DFT results

Crystal  Symmetry  Case  Method  Result  expt.
MgAg3  Pmmm  -  r²SCAN  density of states within about 0.2 eV of the Fermi level 0.278 states/eV per atom; mean Fermi velocity 11.48 10⁵ m/s; Drude plasma energy (mean over directions) 8.205 eV; resistivity times mean free path, ρλ (mean over directions) 9.716 10⁻¹⁶ Ω m²  -
ZrPt2SSe5  P3m1  +2.25% uniaxial strain along [0001], other dimensions held  MS-B86bl  density of states within about 0.2 eV of the Fermi level 0.101 states/eV per atom  -
Mn2AlB2 MAB phase  Cmmm  +3% biaxial strain in the (001) plane, other dimensions held  r²SCAN  density of states within about 0.2 eV of the Fermi level 0.715 states/eV per atom; spin polarisation near the Fermi level -46.67 %; largest spin moment on one atom 2.279 μB; energy relative to the unstrained cell 32.48 meV/atom; mean in-plane stress, positive in tension -0.229 GPa  unstrained Mn2AlB2 (Cmmm): ordered moment 0.71 μB (for Mn, at 1.6 K, by neutron diffraction)
Au2Sb  Fm-3m  -  PBEsol  density of states within about 0.2 eV of the Fermi level 0.339 states/eV per atom; mean Fermi velocity 8.646 10⁵ m/s  -
PdAuAgIn  Pmmm  on the lattice of PdAuCuIn  WC  density of states within about 0.2 eV of the Fermi level 0.384 states/eV per atom; mean Fermi velocity 7.581 10⁵ m/s  -
LiCu2N2  I4/mmm  -  r²SCAN  density of states within about 0.2 eV of the Fermi level 0.211 states/eV per atom  -
BaPtIrGe2  I-4m2  -  HSE06  density of states within about 0.2 eV of the Fermi level 0.322 states/eV per atom  -
In3Te4  R-3m  -  HISS  density of states within about 0.2 eV of the Fermi level 0.191 states/eV per atom  -
TiMo5  Cmmm  on the lattice of VMo5  MS-PBEl  density of states within about 0.2 eV of the Fermi level 0.445 states/eV per atom  -
Hf2GaSb3  P-4m2  at 1.5 GPa  vdW-DF3-opt2  density of states within about 0.2 eV of the Fermi level 0.381 states/eV per atom  -
ZrTiV2N4  Pmmm  -  AM05  density of states within about 0.2 eV of the Fermi level 0.646 states/eV per atom  -
AgGaSe2  Pmn21  -  r²SCAN  density of states within about 0.2 eV of the Fermi level 0.034 states/eV per atom; energy relative to the I-42d structure 88.94 meV/atom  -
La2PtSe  R-3m  -  AM05  density of states within about 0.2 eV of the Fermi level 0.634 states/eV per atom; mean Fermi velocity 2.774 10⁵ m/s  -
Ti2TaMo3  Cmmm  -  revTPSS  density of states within about 0.2 eV of the Fermi level 1.502 states/eV per atom  -
Ca2Cu3Sn  R-3m  -  PBEsol  density of states within about 0.2 eV of the Fermi level 0.456 states/eV per atom; shear modulus (Hill average) 35.35 GPa; Young's modulus (Hill average) 90.73 GPa; elastic constant C11 118.4 GPa; elastic constant C12 40.91 GPa; elastic constant C13 46.72 GPa  -
ThCr2Si2-type BaRh2As2  I4/mmm  -  mBEEF  density of states within about 0.2 eV of the Fermi level 0.590 states/eV per atom  -
Pd2Ni2GeSi  P4mm  -  LAK  density of states within about 0.2 eV of the Fermi level 0.161 states/eV per atom  -
MoRu2RhAl2  P4mm  -  WC  density of states within about 0.2 eV of the Fermi level 0.571 states/eV per atom  -
Pd7Sb  Fm-3m  -  SOGGA  density of states within about 0.2 eV of the Fermi level 1.185 states/eV per atom  -
AuGePSe  R3m  -  r²SCAN  density of states within about 0.2 eV of the Fermi level 0.144 states/eV per atom; mean Fermi velocity 4.258 10⁵ m/s  -
TaMoSi  Ima2  -  TM  density of states within about 0.2 eV of the Fermi level 0.772 states/eV per atom  -
HfTaAg  P4/nmm  -  LDA  density of states within about 0.2 eV of the Fermi level 0.850 states/eV per atom  -
CrFeCoPb  F-43m  -  HISS  density of states within about 0.2 eV of the Fermi level 0.973 states/eV per atom; spin polarisation near the Fermi level -71.93 %; largest spin moment on one atom 4.200 μB  -
SnPbGe3Si3  Pm  +2% biaxial strain in the (001) plane, other dimensions held  PBEsol  density of states within about 0.2 eV of the Fermi level 0.071 states/eV per atom; energy relative to the unstrained cell 8.777 meV/atom; mean in-plane stress, positive in tension 2.731 GPa  -
CoPt  P4/nmm  -  LDA  density of states within about 0.2 eV of the Fermi level 1.069 states/eV per atom; mean Fermi velocity 3.681 10⁵ m/s; spin polarisation near the Fermi level -27.50 %; largest spin moment on one atom 1.689 μB  CoPt (P4/mmm): ordered moment 1.7 μB (for Co, on a powder)
AgCuAl6  P4/mmm  -  M06-SX  density of states within about 0.2 eV of the Fermi level 0.260 states/eV per atom  -
Zr4C5  I4/m  -  HSE06  density of states within about 0.2 eV of the Fermi level 0.341 states/eV per atom  -
IrIn6  P4/mmm  +3% biaxial strain in the (110) plane  LDA  density of states within about 0.2 eV of the Fermi level 0.485 states/eV per atom  -
LaPt2CuSi2  P-3m1  -  OFR2  density of states within about 0.2 eV of the Fermi level 0.517 states/eV per atom  -
gray As  R-3m  -2% uniaxial strain along [11-20]  r2SCAN+rVV10  density of states within about 0.2 eV of the Fermi level 0.092 states/eV per atom; energy relative to the unstrained cell 2.441 meV/atom; uniaxial stress, positive in tension -1.755 GPa  -
Ti2Ir2NiCuAl2  P-4m2  -  LDA  density of states within about 0.2 eV of the Fermi level 0.785 states/eV per atom  -
V2In  I4/mmm  -  r²SCAN  density of states within about 0.2 eV of the Fermi level 0.637 states/eV per atom; mean Fermi velocity 3.793 10⁵ m/s; Drude plasma energy (mean over directions) 4.169 eV; Drude plasma energy (in the basal plane) 4.887 eV; Drude plasma energy (along c) 2.091 eV; resistivity times mean free path, ρλ (mean over directions) 12.25 10⁻¹⁶ Ω m²  -